compound, symmetry, case, experiment, functional, mean atomic volume [Å³ per atom]
Ge₃Si₃N₈, R3, -0.5% equibiaxial strain in (0001), -, MACE-MPA-0 (machine-learned potential), 10.6
wurtzite AlN, P63mc, -, volume 10.43 Å³/atom (diffraction), PET-MAD-S 1.6+D3(BJ) (machine-learned potential), 10.3
CuPt-ordered Ga₂PAs, R3m, -1.5% equibiaxial strain in (112̄0), -, DFT (PBE), 22.1
TaNb₂FeC₂, P6₃/mmc, -, -, DFT (PBE), 12.9
Mg₄SnGe, P4/mmm, -, -, revPBE, 24.7
Hf₂TaS₅Se, P3m1, -, -, PBE+D3(BJ), 20.9
Y₂ScAlN₄, P2/m, -, -, SevenNet-l3i5 (machine-learned potential), 12.5
HfZrSnO₆, P3m1, -, -, SevenNet-0 (machine-learned potential), 11.3